Calculated properties

crystal & symmetry & case & method & remark & result & measured \\
\hline
VSeTe & - & sheet & r2SCAN+rVV10 & - & E$_{vac}$ − E$_{CBM}$ 5.04 eV & - \\
Y2Se2Te & I-4m2 & - & HSE & - & calculated minimum direct energy gap 1.216 eV & - \\
monoclinic Ba$_2$LaNbO$_6$ & C2/m, No. 12 & (100) plane strained biaxially by +2% & GGA-PBE & - & longest Ba–neighbour distance in the first coordination sphere 2.890 Å; strain perpendicular to the (100) plane -1.300 % & - \\
InGaN2 & P3m1 & - & GFN1-xTB (tight binding) & - & V/N 15.0 Å^3/atom & - \\
monoclinic ordered Zr$_{0.5}$Ti$_{0.5}$O$_2$ & Pc, No. 7 & (010) plane strained biaxially by -1.2% & CHGNet 0.3.0 (machine-learned potential) & - & V/N 11.3 Å^3/atom & - \\
orthorhombic RuNbO$_4$ & Cmmm, No. 65 & - & GGA-PBE & - & magnetic moment per atom 0.06 Bohr magnetons per atom & - \\
Cd$_2$PCl & - & sheet, in-plane uniaxial ε = +1.6%, ⊥ shortest lattice translation & PBE+D3 & - & energy difference ΔE with respect to the unstrained lattice 1.023 meV atom⁻¹; in-plane uniaxial stress (+ tensile, − compressive) 0.518 N/m & - \\
rock-salt TiN & - & under uniaxial strain of +3% in the [001] direction & GGA-PBE & - & softest optical mode frequency at q = 0 (negative if unstable) 417.6 cm^-1 & - \\
trigonal ordered MgS$_{0.5}$Se$_{0.5}$ & P3m1, No. 156 & - & GLLB-SC & - & effective mass of electrons 0.28 m₀ & - \\
orthorhombic Au$_3$Zn$_3$As$_2$ & Pmm2, No. 25 & - & GGA-PBEsol & - & D(E) averaged from about 0.2 eV below to about 0.2 eV above E$_F$ 0.330 states/eV per atom & - \\
Ca2TiNbO6 & Pmm2 & - & SevenNet-0 (machine-learned potential) & - & enthalpy of formation -2.91 eV atom⁻¹ & - \\
GeSb$_2$Te$_4$ & - & sheet & GGA-PBE & doubtful & E$_{vac}$ − E$_{CBM}$ 4.91 eV & - \\
hexagonal MgNi$_2$Si & P6$_3$/mmc, No. 194 & - & SevenNet-l3i5 (machine-learned potential) & - & V/N 13.4 Å^3/atom & - \\
tetragonal BaTiO$_3$ & - & (100) plane strained biaxially by +0.5% & GGA-PBEsol & without LO-TO splitting & highest-frequency Γ mode without LO–TO splitting 525 cm^-1 & unstrained BaTiO3 (P4mm): highest zone-centre phonon = 515 cm⁻¹ (single crystal, Raman) \\
orthorhombic Ta$_2$MoSi$_6$ & Immm, No. 71 & - & PET-OMat-S (machine-learned potential) & - & enthalpy of formation -0.42 eV atom⁻¹ & - \\
monoclinic Cd$_8$S$_4$Se$_3$Te & Pm, No. 6 & under uniaxial strain of +2% in the [001] direction & GGA-PBE & - & longest Cd–neighbour distance in the first coordination sphere 2.850 Å; ⟨ε$_⊥$⟩ -0.608 % & - \\
K2CaC2O6 & R-3m & -3% biaxial strain in the (10-10) plane & GGA-PBEsol & - & strain perpendicular to the (10$\bar{1}$0) plane 1.927 % & - \\
hexagonal Li$_6$CS & P$\bar{6}$m2, No. 187 & (0001) plane strained biaxially by -1.5% & AM05 & - & D(E) averaged from about 0.2 eV below to about 0.2 eV above E$_F$ 0.115 states/eV per atom; energy difference ΔE with respect to the unstrained lattice 2.151 meV atom⁻¹; mean in-plane stress (negative in compression) -1.903 GPa & - \\
monoclinic LiMoP$_2$O$_8$ & P2$_1$/c, No. 14 & under uniaxial strain of -1.5% in the [100] direction & GGA-PBE & doubtful: the gap is so narrow that the bands may be inverted & effective mass of electrons 1.97 m₀ & - \\
AlIn3PAs3 & Pm & at 1.5 GPa & MACE-MPA-0 (machine-learned potential) & - & V/N 26.5 Å^3/atom & - \\
tetragonal SrNi$_2$As$_2$ & I4/mmm, No. 139 & (001)-plane biaxial strain: +3%, cell clamped out of plane & GGA-PBE & - & softest optical mode frequency at q = 0 (negative if unstable) -48.65 cm^-1 & - \\
hexagonal ordered Pt$_2$Ge$_{0.5}$Si$_{0.5}$ & P$\bar{6}$, No. 174 & - & GGA-PBE & - & D(E) averaged from about 0.4 eV below to about 0.4 eV above E$_F$ 0.198 states/eV per atom & - \\
cubic Li$_{12}$Mg$_{16}$Eu & I$\bar{4}$3m, No. 217 & - & PBE+U & - & unit cell dimension a 10.84 Å & - \\
trigonal ordered Sn$_{0.25}$Ge$_{0.5625}$Si$_{0.1875}$ & P3m1, No. 156 & - & GGA-PBEsol & - & V/N 25.1 Å^3/atom & - \\